DFT results

With DFT-r2SCAN, we obtain for Sn₂Eu₆CF (space group No. 225) a ρ_calc of 7.35 g cm⁻³, a signed distance to the hull of all other phases (positive above) of 17 meV atom⁻¹, a cohesive energy per atom of 3.89 eV/atom and a D(E_F) of 1.63 per eV per atom.
With r2SCANh, we obtain for LaY2GaO6 (space group Cmc21) a total magnetic moment per atom of 0.0 μB/atom.
Calculations on Be₂YC₂ (space group No. 164) with DFT-r2SCAN yield a ρ_calc of 4.12 g cm⁻³, a signed distance to the hull of all other phases (positive above) of 201 meV atom⁻¹, a cohesive energy per atom of 5.55 eV/atom and a D(E_F) of 0.38 per eV per atom.
With DFT-r2SCAN, we obtain for the (011̄1) facet of δ-Al₃Ni₂ (space group No. 164) (no spin) an E_surf of 1.8 J m⁻².
Calculations on BiSb (bismuth antimonide) (space group No. 36) with r2SCAN+D4 yield an exfoliation energy of 35.7 meV/Å².
With r2SCAN+rVV10, we obtain for V₂Be₂KCsO₈ (space group No. 164) an E_f of -2.7 eV/atom.
Calculations on Tl₄Sm₃Li₉ (space group No. 5) with DFT-PBEsol (remark: 4f moments left out) yield a total magnetic moment per atom of 0.0 μB/atom.
With DFT-HSE06, we obtain for PtCs₂ICl₃ (space group No. 38) an E_f of -1.4 eV/atom.
Calculations on Ti₃MgLa₂Ba₂O₁₂ (space group No. 166) with r2SCANh yield a total magnetic moment per atom of 0.0 μB/atom.
Calculations on LaKCs₂As₂ (space group No. 72) with DFT-r2SCAN yield a volume of 42 Å³ per atom.
With DFT-PBE, we obtain for BaFe₂O₄ (barium monoferrite) (space group No. 40) a volume of 16 Å³ per atom. In the lab, BaFe2O4 (Cmc21) shows a volume of 15.40 Å³/atom (diffraction).
Calculations on Te3I2 (space group C2/m) with r2SCAN+D4 yield a total magnetic moment per atom of 0.0 μB/atom.
Calculations on MgTe (space group F-43m) with DFT-HSE06 yield a computed minimum direct band gap of 3.27 eV. Measurements on MgTe (F-43m) find a band gap of 3.5 eV (quoted in the Experimental column of Table 1).
With DFT-HSE06, we obtain for Li₃AlH₆ (lithium hexahydroaluminate) (space group No. 148) a computed minimum direct band gap of 4.91 eV.
Calculations on orthorhombic tin(II) fluoride with vdW-DF-cx yield a computed band gap E_g of 3.4 eV.
With DFT-r2SCAN, we obtain for BiGdTe₃ (space group No. 160) a ρ_calc of 6.88 g cm⁻³, a signed distance to the hull of all other phases (positive above) of 31 meV atom⁻¹ and a cohesive energy per atom of 3.56 eV/atom.
Calculations on P₈O₁₇ (space group No. 1) with r2SCAN+D4 yield a volume of 14 Å³ per atom.
Calculations on ReScMgO₆ (space group No. 2) with r2SCAN+rVV10 yield an E_f of -2.6 eV/atom.
With r2SCAN+rVV10, we obtain for UB2O6 (space group C2) a computed minimum direct band gap of 2.77 eV.
With DFT-r2SCAN, we obtain for Au₄K₅O₈F (space group No. 83) a bulk modulus B_0 of 50 GPa.
Calculations on AgCsO₂ (space group No. 63) with r2SCAN+rVV10 yield a computed minimum direct band gap of 1.72 eV.
With DFT-r2SCAN, we obtain for Sr(N₃)₂ (strontium diazide) (space group No. 97) a ρ_calc of 2.74 g cm⁻³, a signed distance to the hull of all other phases (positive above) of 68 meV atom⁻¹ and a cohesive energy per atom of 4.57 eV/atom. When Sr(N3)2 (Fddd) is measured, the density is 2.73 g/cm³.
With DFT-r2SCAN, we obtain for GaCo₄Nb₂Ge (space group No. 123) a total magnetic moment per atom of 0.6 μB/atom.
Calculations on AgLi₂F₄ (space group No. 15) with a test of r2SCAN's magnetic order (no splitting calculated) yield a HSE06-calculated average altermagnetic (AM) splitting of opposite-spin bands of 0.000 eV.